r2SCAN gives delafossite AgAlO2 (R-3m) (-2.25% uniaxial strain along [1-100], other dimensions held) a theoretical bandgap of 1.85 eV. In the lab, unstrained AgAlO2 (3-layer polytype, R-3m) shows a band gap of 3.2 eV (powder, diffuse reflectance).
r2SCAN gives Co2RuSi2 (I4/mmm) ((001) plane strained biaxially by -1%) an atomic volume of 12.0 Å^3/atom.
HSE12s predicts that NbVC (I-42d) has a DOS within ~0.4 eV of EF of 0.464 states/eV per atom.
HSE06 gives Mo5W (Cmmm) a DOS within ~0.4 eV of EF of 0.427 states/eV per atom.
PBEsol predicts that IrTi2 (I4/mcm) (constrained to the Zr2Ir lattice) (remark: without LO-TO splitting) has a highest phonon wavenumber at q = 0 (without LO–TO splitting) of 223 cm⁻¹.
DD-r²SCANH predicts that CdMg2Se5Zn2 (R3m) ((0001) in-plane biaxial strain of +1.5%, no out-of-plane cell relaxation) has a theoretical smallest valence-to-conduction band gap at the same k-point of 2.699 eV.
rev-vdW-DF2 predicts that GeTe4Zn2 (I-42m) has an atomic volume of 31.5 Å^3/atom.
TPSS gives AlW (P4/nmm) a DOS within ~0.2 eV of EF of 0.469 states/eV per atom and an avg. Fermi velocity vF of 4.588 10⁵ m/s.